DFT results

| crystal | symmetry | system | method | formation energy from the elements [eV/atom] | experiment |
|---|---|---|---|---|---|
| Zr4CN3 | No. 166 | - | r2SCAN+rVV10 | -1.8 | - |
| Bi2YO4Cl | No. 123 | - | DFT (r2SCAN) | -2.2 | - |
| Zn2CdZr | No. 123 | non-spin-polarized | DFT (r2SCAN) | -0.2 | - |
| anti-Th3P4-type La4Sb3 | - | - | r2SCANh | -1.4 | formation enthalpy = -832.1 kJ/mol (300 K, direct-reaction isoperibol calorimetry) |
| Sn5Ta3O12F | P63/m | - | DFT (r2SCAN) | -2.1 | - |
| BiO(CH4N2)(CH4PO3N2)(CH5PO3N2)2(OH)2 | No. 1 | - | HSE06+D3 | -0.8 | - |
| Mo2ZrO8 | No. 164 | - | DFT (r2SCAN) | -2.5 | - |
| Pd3Ba2P3 | No. 71 | - | DFT (r2SCAN) | -0.9 | - |
| 2H-TaSe2 | No. 194 | - | vdW-DF3-opt2 | -0.8 | - |
| CuF | No. 225 | - | DFT (r2SCAN) | -1.0 | - |
| GaMoNb2C2 | No. 194 | - | DFT (r2SCAN) | -0.4 | - |
| VCu3Te3Se | No. 160 | - | r2SCAN+rVV10 | -0.3 | - |
| Hg3S2F2 | No. 199 | - | r2SCAN+rVV10 | -0.9 | - |
| Mo3N2 | No. 166 | - | r2SCAN+rVV10 | -0.5 | - |
| Hf5Si4 | No. 92 | - | DFT (r2SCAN) | -0.8 | - |
| PtHfSi | No. 62 | - | DFT (r2SCAN) | -1.2 | - |
| Ca6Si2O | P21/c | - | r2SCAN+rVV10 | -1.0 | - |
| TiScB4 | No. 191 | - | DFT (r2SCAN) | -1.0 | - |
| In2PdBaSi | No. 107 | - | DFT (r2SCAN) | -0.6 | - |
| Au4Ba3Sb4 | No. 12 | - | r2SCAN+rVV10 | -0.8 | - |
| WS5 | No. 63 | - | rev-vdW-DF2 | -0.2 | - |
| AgCuTi4 | No. 123 | - | DFT (r2SCAN) | -0.1 | - |
| Ga3In28BiO48 | No. 2 | non-spin-polarized | DFT (r2SCAN) | -1.8 | - |
| IrTa | No. 51 | - | DFT (r2SCAN) | -0.6 | - |
| Cu3(AsO4)2 | P-1 | - | DFT (r2SCAN) | -1.1 | Cu3(AsO4)2 (P21/c): formation enthalpy = -1522.6 kJ/mol (298 K) |
| Ir2Y4NCl | No. 166 | non-spin-polarized | r2SCAN+D4 | -1.1 | - |
| ScAgO2 | No. 194 | - | hybrid DFT (HSE06) | -2.4 | - |
| PtCo14 | No. 136 | - | DFT (r2SCAN) | 0.1 | - |
| CuBS2 | No. 122 | - | r2SCAN+rVV10 | -0.5 | - |
| InBi2O4F | No. 10 | - | DFT (r2SCAN) | -1.7 | - |
| Ba2DySbO6 | Fm-3m | - | DFT (r2SCAN) | -3.0 | - |
| InSbSe | No. 6 | - | rev-vdW-DF2 | -0.3 | - |